According to r2SCAN meta-GGA, Zn2In2S5 (R3m) has a cohesive energy of 3.27 eV/atom. According to DD-r²SCANH with spin-orbit coupling, tetragonal barium titanate (r2SCAN-optimized structure) has a calculated minimum vertical gap between the valence and conduction bands of 4.18 eV. In experiments on BaTiO3 (P4mm), the smallest direct gap is 3.13 eV (tetragonal, single crystal, 298 K, from k^2 extrapolation, optical absorption edge). According to PBE0, cryolite-type potassium hexafluoroyttrate (#14) (remark: the highest of several in any direction) has an ωLO(Γ) of 464 cm⁻¹. At the vdW-DF2 level, B2 ScAg (Pm-3m) shows a unit-cell parameter a of 3.507 Å. As measured, it has a = 3.412 Å (CsCl type, 298 K). At the DFT (PBEsol) level, beta-uranium trioxide (#4) shows an E_f of -2.94 eV/atom. When UO3 (P21) is measured, the formation enthalpy is -1220 kJ/mol (β). At the G₀W₀@r²SCAN level, KO6Te2Y (#62) (r2SCAN-optimized structure) shows a calculated minimum vertical gap between the valence and conduction bands of 5.29 eV. At the SCAN level, B2 AgY shows a mean atomic volume of 23.5 Å³/atom. Experiment gives it a volume of 23.52 Å³/atom (diffraction). According to vdW-DF3-opt2, FeO4Sb2 (#135) has a unit-cell parameter a of 8.529 Å and a lattice constant c of 5.844 Å. When it is measured, a = 8.61, c = 5.93 Å (schafarzikite). According to r²SCAN+D3, rubidium tetrachlorocuprate (#64) has a c33 of 33.5 GPa, a c44 of 15.2 GPa and a c66 of 4.6 GPa. According to RPBE, zinc-blende mercury telluride has an effective isotropic shear modulus μ of 12.5 GPa, a polycrystalline elastic modulus E of 32.7 GPa, an isotropic transverse contraction ratio of 0.308, a c11 of 38.0 GPa, a c12 of 23.6 GPa and a c13 of 23.6 GPa. Measurements on it find a shear modulus of 14.7 GPa, a Young's modulus of 39.4 GPa (290 K, Hill average from single-crystal stiffnesses), a Poisson's ratio of 0.35 (290 K, Hill average from single-crystal stiffnesses), a C11 of 54.8 GPa (zincblende, 290 K) and a C12 of 36.6 GPa (cubic). According to DFT (PBE), FeSi2 (Cmce) has a mean atomic volume of 12.5 Å³/atom. As measured, it has a volume of 12.54 Å³/atom (diffraction). At the r²SCAN0 level, CaFe4Sb12 skutterudite shows an E_f of -0.02 eV/atom. At the revPBE level, Heusler InPd2Zr shows a unit-cell parameter a of 6.666 Å. As measured, InPd2Zr (Fm-3m) has a = 6.553 Å (polycrystal, powder X-ray diffraction). At the r²SCAN0 level, Na2Ti3O7 (P21/m) shows a mean atomic volume of 11.8 Å³/atom. When it is measured, the volume is 12.16 Å³/atom (diffraction). According to r²SCAN+rVV10, β-NbPt3 has an E_f of -0.73 eV/atom. At the HSE06+D3 level, lead sesquioxide (#14) shows a calculated minimum vertical gap between the valence and conduction bands of 2.31 eV.